Computed values

Crystal & Symmetry & Case & experimental value & Functional & Remark & Average volume per atom [Å^3/atom] \\
\hline
beryllium gallium boride (BeGaB) & F-43m & - & - & HISS & - & 10.1 \\
γ-nitrogen & - & pressurized to 3 GPa & - & HSE06+D3 & doubtful: two programs disagree under rVV10 & 15.6 \\
geikielite (magnesium metatitanate) & - & - & volume 10.25 Å³/atom (diffraction) & LDA & - & 9.9 \\
intermetallic AgInSn & P4$_{2}$/mmc & - & - & r²SCAN & - & 24.7 \\
PdPtTe$_{2}$O$_{6}$ & P-1 & - & - & rVV10 & - & 15.9 \\
indium gallium aluminum arsenide (InGa$_{2}$Al$_{3}$As$_{6}$) & P3m1 & - & - & HSE06 & - & 23.8 \\
intermetallic BaMgAg & P4/nmm & - & - & optB86b-vdW & - & 30.6 \\
LaNiCuGa & R3m & -3% uniaxial strain along [1-100] & - & PBEsol & - & 18.1 \\